{"formula": "RbNa5As2", "sg": "Immm, No. 71", "xc": "MACE-MPA-0 (machine-learned potential)", "formation energy from the elements [eV atom⁻¹]": -0.36}
{"formula": "Sc6ZnS2", "sg": "P-6, No. 174", "xc": "DFT-r2SCAN", "ρ [g cm⁻³]": 3.872, "mean nearest-neighbour distance [Å]": 2.718}
{"formula": "Zn2Ni12CuAg", "sg": "Cmmm", "xc": "DFT-r2SCAN", "volume per atom [Å3/atom]": 11.3}
{"formula": "Mg2HgZnS4", "sg": "I-42m", "xc": "vdW-DF-cx", "hole conductivity effective mass (directional harmonic mean) [m₀]": 0.457}
{"formula": "Fe2WCSn", "sg": "P4/mmm", "xc": "DFT-r2SCAN", "density of states N(E) averaged over approximately E_F ± 0.2 eV [states/eV per atom]": 0.550, "spin polarisation near the Fermi level [%]": -70.19, "shear modulus (VRH average) [GPa]": 100.7, "aggregate Young's modulus Y (VRH) [GPa]": 257.6, "elastic stiffness constant C11 [GPa]": 331.0, "elastic stiffness constant C12 [GPa]": 135.2}
{"formula": "AuGaCl4", "sg": "P-1, No. 2", "xc": "r2SCAN+D3(BJ)", "remark": "doubtful: it includes the strain energy of another functional's geometry", "formation energy from the elements [eV atom⁻¹]": -0.98}
{"formula": "Gd3TiO", "sg": "P-4m2, No. 115", "xc": "DFT-PBEsol", "remark": "doubtful", "formation energy from the elements [eV atom⁻¹]": -1.08}
{"formula": "CoPt3Ni4", "sg": "Imm2, No. 44", "case": "ε_biax = +1% in the (100) plane", "xc": "PET-OMat-S (machine-learned potential)", "volume per atom [Å3/atom]": 12.8}
{"formula": "RuCo2Ni", "sg": "Cm", "case": "+0.75% shear strain between [100] and [010]", "xc": "DFT-PBEsol", "density of states N(E) averaged over approximately E_F ± 0.2 eV [states/eV per atom]": 1.466, "mean Fermi velocity ⟨v_F⟩ [10⁵ m/s]": 2.412, "spin polarisation near the Fermi level [%]": -7.22, "highest spin moment of any atom [μB]": 1.275, "strain energy [meV per atom]": 0.203, "shear stress [GPa]": 0.788}
{"formula": "Ba3GeO", "sg": "Pnma", "xc": "evGW0@PBEsol", "calculated electronic band gap [eV]": 0.43, "measured": "band gap = 0.58 eV (orthorhombic inverse perovskite, ceramic, 300 K, diffuse reflectance)"}
{"formula": "Mn3B4", "sg": "Immm", "case": "-1.6% biaxial strain in the (100) plane", "xc": "r2SCAN-L", "magnetic moment per atom [μ_B/atom]": 0.80}
{"formula": "LaRhPdSbAs", "sg": "P4/nmm, No. 129", "case": "ε_biax = -3% in the (001) plane", "xc": "DFT-r2SCAN", "length of lattice vector a [Å]": 4.386, "cell length c [Å]": 10.47, "ρ [g cm⁻³]": 8.988, "mean nearest-neighbour distance [Å]": 2.693, "shortest As nearest-neighbour distance [Å]": 2.448, "d_max from As to its first coordination shell [Å]": 2.448}